- NaAuTe (space group P63/mmc): HSE06 with spin-orbit coupling theoretical energy band gap 0.00 eV
- Ca₃GeTe₄ (space group R3m): DD-r2SCANH with spin-orbit coupling theoretical energy band gap 1.66 eV
- Mg₂Pt (space group I4/mcm): r2SCAN+rVV10 theoretical energy band gap 0.00 eV
- Al₄CO₄ (space group Cm): r2SCAN theoretical energy band gap 3.91 eV
- TaMoTe₂ (space group P6̄): r2SCAN+rVV10 theoretical energy band gap 0.00 eV
- cubic Mg₂Ge: DD-RSH-CAM with spin-orbit coupling theoretical energy band gap 0.42 eV; vs experiment: band gap = 0.57 eV (0 K, indirect)
- Rb₃PdP (space group Cmcm): r2SCAN+rVV10 theoretical energy band gap 0.00 eV
- L21 Au₂HfIn: r2SCAN theoretical energy band gap 0.00 eV
- YSiB₃O₈ (space group P2₁/c): HSE06 theoretical energy band gap 7.12 eV
- Nd₂Ti₂O₅Se₂ (space group I4/mmm): r2SCAN (remark: 4f levels left out) theoretical energy band gap 0.56 eV
- MgTiNi₂Sb₂ (space group I4̄2d): HSE06 theoretical energy band gap 0.54 eV; vs experiment: MgTiNi2Sb2 (alloy, F-43m): band gap = 0.22 eV (thermal activation of electrical conductivity)
- ordered Ga₀.₅Al₀.₅N (space group P3m1): r2SCAN+rVV10 theoretical energy band gap 3.39 eV
- MgZr (space group Pm3̄m): r2SCAN theoretical energy band gap 0.00 eV
- Sr₂Pb (space group Pnma): r2SCAN theoretical energy band gap 0.39 eV
- CsBiCl2F2 (space group Cmcm): HSE06 theoretical energy band gap 5.18 eV
- KLi3Nb4O12 (space group R3): HSE06 theoretical energy band gap 4.36 eV